First-principles data

LiAuSe (No. 63) / r2SCAN+rVV10 / average volume per atom 21.7 Å³ per atom
Sr2Pd2Cd (No. 71) / r²SCAN / ⟨σ_abs⟩/V over the 700–1350 nm band for a small sphere in H₂O 8.6 μm² per μm³ / ⟨σ_abs⟩/V over the 400–700 nm band for a small sphere in H₂O 29.8 μm² per μm³
Bi(CN2)F (No. 47) / HSE06, of the electrons alone, at long wavelengths / Δn 1.096 / optical refractive index 2.170
Pm3AgSnS7 (P63) / r²SCAN / average volume per atom 22.8 Å³ per atom
Pb3Se2Br2 (No. 166) / DD-r2SCANH with spin-orbit coupling / offset of the lowest direct gap above the band gap computed with DD-r²SCANH 0.00 eV
La2SiCl2 (No. 12) / r2SCAN+rVV10 / maximum plasma frequency 3.36 eV / plasma frequency ratio (largest/intermediate) 4.1
YZnIn6P8 (No. 216) / r²SCAN / formation energy per atom -0.39 eV per atom
ZnFe6O7 (No. 148) / r2SCAN+U / average volume per atom 10.2 Å³ per atom
SrAlSi (No. 187) / PBEsol, quasi-harmonic to first order / average linear thermal expansion coefficient at 300 K (PBEsol) 14.0 ×10⁻⁶ K⁻¹ / average linear thermal expansion coefficient from 300 to 1000 K calculated with PBEsol 14.9 ×10⁻⁶ K⁻¹ / mode-averaged Grüneisen parameter at 300 K calculated with the PBEsol functional 1.35 / αV BT (300 K, PBEsol) 2.13 MPa/K
Zn2InSbO6 (No. 146) / DD-r2SCANH with spin-orbit coupling / offset of the lowest direct gap above the band gap computed with DD-r²SCANH 0.00 eV
Th3Ru (No. 12) / r2SCAN, for the best-conducting or the mean polarisation / lowest plasmon energy (best-conducting or mean polarization) 12.97 eV
wurtzite-kesterite Ag2ZnSiS4 / r²SCAN / average volume per atom 20.8 Å³ per atom
KCa4(BO3)3 (No. 38) / r²SCAN / high-frequency dielectric constant 2.99 / minimum optical vibrational frequency 45 cm^-1 / highest phonon frequency at Γ with the non-analytical term correction 1420 cm^-1 / dielectric factor 1/ε∞ − 1/ε0 in the Fröhlich coupling 0.295
KBC4N4 (No. 88) / HSE06 / calculated minimum direct band gap 7.89 eV
BeB2C2 (No. 26) / r²SCAN (remark: without LO-TO splitting) / ω_max(Γ) 1242 cm^-1
Li3BiSe3 (No. 161) / r2SCAN+rVV10 / magnetic moment per atom 0.00 μ_B/atom
PbSbO2Cl (Cmcm) / HSE06 / calculated VBM–CBM gap 2.84 eV
alpha-titanium silicon carbide / r²SCAN / attenuation length at a wavelength of 30.4 nm from time-dependent DFT 13.6 nm / attenuation length at a wavelength of 58.4 nm from time-dependent DFT 11.1 nm / TDDFT reflectance at 30.4 nm 0.78 % / TDDFT reflectance at 58.4 nm 15.2 %
NaLaGeSe4 (Ama2) / HSE06 / calculated VBM–CBM gap 2.21 eV
GdCo2B2 (No. 139) / r²SCAN / calculated VBM–CBM gap 0.00 eV
AlB2-type holmium diboride / r²SCAN / r2SCAN resistivity of a square wire of width 8 nm at 300 K 26.5 μΩ cm
LiSrP (No. 187) / HSE06 / calculated minimum direct band gap 1.76 eV
Li2NiH2 (No. 139) / r²SCAN / ρ 2.94 g/cm^3 / energy above the lowest-energy combination of other phases 97 meV atom⁻¹ / crystal binding energy relative to isolated atoms 2.77 eV per atom / density of states at the Fermi energy 0.11 per eV per atom
CaRh2Ge2 (No. 139) / PBEsol / room-temperature resistivity 13.3 μΩ cm
LuAP (LuAlO3) (No. 62) / r2SCAN+rVV10 / average volume per atom 9.8 Å³ per atom
Fe7SnN2 (No. 121) / r²SCAN / ρ 7.72 g/cm^3 / energy above the lowest-energy combination of other phases 103 meV atom⁻¹ / crystal binding energy relative to isolated atoms 4.52 eV per atom / density of states at the Fermi energy 0.32 per eV per atom
Na4Si5O12 (Ima2) / r2SCAN+rVV10 / minimum optical phonon frequency at q = 0 40 cm^-1 / highest phonon frequency at Γ with the non-analytical term correction 1269 cm^-1
ThOs2 (Fd-3m) / r2SCAN, from the Fermi surface / directionally averaged Drude plasma energy 2.69 eV
barium tellurite (BaTeO3) (No. 160) / r²SCAN / calculated VBM–CBM gap 1.69 eV [experimental value: BaTeO3 (P21/m): band gap = 3.7 eV (powder, diffuse reflectance)]
PbBrCl3 (No. 2), gap: HSE06, wavelength: 589, thickness: 500 / an independent-particle absorption spectrum (r2SCAN+rVV10, shifted to HSE06's gap) / calculated absorption onset offset E_onset − Eg 0.44 eV / refractive index at a wavelength of 589 nm 2.25 / optical birefringence at 589 nm 0.782
PdPtP4 (No. 14) / r2SCAN+rVV10 (remark: without LO-TO splitting) / ω_max(Γ) 504 cm^-1
Rb3TaO4 (No. 8) / HSE06 / calculated minimum direct band gap 5.05 eV